| compound | space group | case | measured | functional | remark | highest Γ-point phonon frequency [cm^-1] |
|---|---|---|---|---|---|---|
| Cd4SSe2Te | P-4m2 | at 2 GPa | - | HSE06 | without LO-TO splitting | 261 |
| Al₅AsP₂Sb₂ | R3m, no. 160 | (0001) biaxial strain, ε = -2% | - | PBEsol | without LO-TO splitting | 444 |
| AlAs₂BiIn₂ | Cm, no. 8 | cell parameters taken from In₂AlAs₂Sb | - | r2SCAN | without LO-TO splitting | 353 |
| SnTiGe2Te2 | P4mm | +2.4% uniaxial strain along [001], other dimensions held | - | PBEsol | without LO-TO splitting | 204 |
| P₂Pt₃ | P-4m2, no. 115 | - | - | PBEsol | without LO-TO splitting | 414 |
| B2 cobalt monosilicide | - | (001) biaxial strain, ε = -1.5% | unstrained CoSi (B20 cubic, P213): highest zone-centre phonon = 423.4 cm⁻¹ (single crystal, 40 K, inelastic neutron scattering) | PBEsol | without LO-TO splitting | 286 |
| Ca₂Sb₂Sn | Immm, no. 71 | - | - | MACE-MPA-0 (machine-learned potential) | without LO-TO splitting | 160 |
| Ag₂Al₂La | I4/mmm, no. 139 | +2% [110] uniaxial strain | - | PBEsol | without LO-TO splitting | 345 |